Calculated properties

When antifluorite Mg2Sn is calculated with optB88-vdW, the density of electronic states g(E) within roughly 0.2 eV on either side of the Fermi level is 0.080 states/eV per atom, the G_H is 29.49 GPa, the E_Hill is 71.48 GPa, the elastic modulus C11 is 75.12 GPa, the elastic modulus C12 is 24.43 GPa and the elastic modulus C44 is 32.63 GPa. In experiments on Mg2Sn (Fm-3m), the shear modulus is 34.2 GPa (Voigt average from measured stiffnesses), the C11 is 82.4 GPa (300 K), the C12 is 20.8 GPa (sound velocities) and the C44 is 36.6 GPa (sound velocities).
When NaCl-type InP is calculated with DFT-PBEsol, the density of electronic states g(E) within roughly 0.2 eV on either side of the Fermi level is 0.525 states/eV per atom and the mean Fermi velocity ⟨v_F⟩ is 7.467 10⁵ m/s.
When STeV (P-3m1, No. 164) (on the lattice of MoSTe) is calculated with DFT (LDA), the density of electronic states g(E) within roughly 0.2 eV on either side of the Fermi level is 1.058 states/eV per atom, the DOS spin polarization near E_F is -4.61 % and the maximum site-projected spin moment is 0.203 μB.
We ran DFT-PBEsol on Y3PbC (Pm-3m) (on the lattice of La3PbC) and found that its density of electronic states g(E) within roughly 0.2 eV on either side of the Fermi level is 0.567 states/eV per atom.
When a 2D form of GeSe2 is calculated with DFT-PBE (remark: doubtful), the density of electronic states g(E) within roughly 0.2 eV on either side of the Fermi level is 0.283 states/eV per atom.
We ran DFT (r2SCAN) on CoPtNi6 (P4/mmm) and found that its density of electronic states g(E) within roughly 0.2 eV on either side of the Fermi level is 1.080 states/eV per atom, its DOS spin polarization near E_F is -71.27 % and its maximum site-projected spin moment is 2.023 μB.
When AsHg2Li2Sb3Sn2 (Fmm2, No. 42) is calculated with DFT-PBE, the density of electronic states g(E) within roughly 0.2 eV on either side of the Fermi level is 0.223 states/eV per atom.
We ran DFT (LDA) on InVP2Br2 (P-6m2) (-3% uniaxial strain along [1-100], other dimensions held) and found that its density of electronic states g(E) within roughly 0.2 eV on either side of the Fermi level is 0.531 states/eV per atom, its strain energy E_s is 5.524 meV per atom and its uniaxial tensile stress (negative in compression) is -2.776 GPa.